Simulation summary

Measurements on unstrained IrAl (Pm-3m) find a = 2.983 Å (powder). Measurements on unstrained IrAl (Pm-3m) find a density of 13.709 g/cm³ (X-ray).
Task: estimate the r2SCAN result for CsCl-type IrAl (+0.75% biaxial strain in the (111) plane).
Answer: lattice parameter a 3.004 Å, crystal density 13.43 g/cm³, mean nearest-neighbour distance 2.580 Å, shortest Al nearest-neighbour distance 2.580 Å, maximum first-shell bond length around aluminum 2.609 Å and strain along the (111) plane normal -0.506 %